First-principles data

## La2Pd4Al3Si in P-4m2, ε_biax = +1.6% in the (100) plane
r2SCAN meta-GGA results
calculated band gap: 0.00 eV

## Sr3Cr2O8 in R-3m
r2SCAN meta-GGA results
spin polarisation near the Fermi level: 100 %
largest spin moment on one atom: 1.002 μB

## CuAu-ordered InGaP2, ε_biax = -2.4% in the (001) plane
GW (G0W0@PBEsol) results
calculated smallest direct gap: 1.702 eV
experimental value: unstrained Ga0.5In0.5P (alloy, F-43m): band gap 1.85 eV (direct)

## KBaSb in P-62m
PET-OMat-S (machine-learned potential) results
shear modulus (Hill average): 12.20 GPa
Young's modulus (Hill average): 30.80 GPa
elastic constant C11: 36.15 GPa
elastic constant C12: 15.32 GPa
elastic constant C13: 12.85 GPa
elastic constant C33: 40.24 GPa

## Y3Pd2Mg in P4/mmm, using the Y3Pd2Al cell parameters
DFT (PBEsol) results
density of states within about 0.2 eV of the Fermi level: 0.740 states/eV per atom

## La2Pt3Hg3 in Amm2, -0.8% biaxial strain in the (001) plane
r2SCAN meta-GGA results
density of states within about 0.2 eV of the Fermi level: 0.478 states/eV per atom
energy relative to the unstrained cell: 1.050 meV/atom
mean in-plane stress, positive in tension: -0.874 GPa

## CsMg4PAs2 in P4/mmm
DFT (PBEsol) results
hole mass (harmonic mean over directions): 1.040 m_e
shear modulus (Hill average): 20.72 GPa
Young's modulus (Hill average): 50.40 GPa
elastic constant C11: 83.04 GPa
elastic constant C12: 15.41 GPa

## Cr2AuN in Pmmn
r2SCAN meta-GGA results
remark: not the ground state; doubtful
density of states within about 0.2 eV of the Fermi level: 0.828 states/eV per atom

## Ti2Ag3 in I4/mmm
SCAN+rVV10 results
net moment: 0.43 μB per atom

## Ni6ZnPb in P-6m2
r2SCAN meta-GGA results
volume: 12.3 Å³ per atom

## Ba2AgLiTe2F2 in P-4m2
mBEEF results
median energy of the optical transitions: 5.358 eV

## CsKZn2Sb2 in P-3m1
PET-OMat-S (machine-learned potential) results
energy of formation: -0.38 eV per atom

## NiGe2SeTe2 in I4/mmm, on the lattice of SnGe2SeTe2
HSE06 hybrid DFT results
calculated band gap: 0.00 eV

## CsPbCO3H in P-6m2, at 3 gigapascals
r2SCAN meta-GGA results
volume: 16.9 Å³ per atom

## Ba5Sr3Ca2Zn2 in I4mm, I4mm site ordering, fraction of unlike pairs = 53%
rev-vdW-DF2 results
density of states within about 0.4 eV of the Fermi level: 1.241 states/eV per atom

## In2Ga2Te3S in Cmcm
r2SCAN meta-GGA results
density: 5.551 g/cm³
mean distance to the nearest neighbour: 2.643 Å
lattice constant a: 6.617 Å
lattice constant b: 12.01 Å
lattice constant c: 11.80 Å

## In2Ga3Al2P7 in R3m
HSE06 hybrid DFT results
lattice constant a: 3.948 Å
lattice constant c: 67.90 Å
density: 3.857 g/cm³
mean distance to the nearest neighbour: 2.385 Å

## C14H12N2Se4 in P-1
r2SCAN+D4 results
density of states within about 0.4 eV of the Fermi level: 0.092 states/eV per atom

## RhCu2Al4 in Cmmm
DFT (PBEsol) results
lowest optical phonon at the zone centre (negative if imaginary): 98.85 cm⁻¹

## LaAu4Al3 in P4/mmm, using the LaAu4Ga3 cell parameters
HSE06 hybrid DFT results
bulk modulus: 97 GPa

## Heusler NbCo2Al in Fm-3m
SOGGA results
density of states within about 0.2 eV of the Fermi level: 0.362 states/eV per atom
mean Fermi velocity: 3.030 10⁵ m/s
spin polarisation near the Fermi level: 46.83 %
largest spin moment on one atom: 0.999 μB
experimental value: ordered moment 0.67 μB (for Co)

## Sc2V3Cu in R-3m
DFT (PBEsol) results
volume: 15.7 Å³ per atom

## Mo3Pt5 in Cmmm
DFT (PBEsol) results
lowest optical phonon at the zone centre (negative if imaginary): 93.20 cm⁻¹

## BaCaTi2O6 in Pmm2, -1.2% biaxial strain in the (100) plane
HSE06 hybrid DFT results
calculated smallest direct gap: 3.756 eV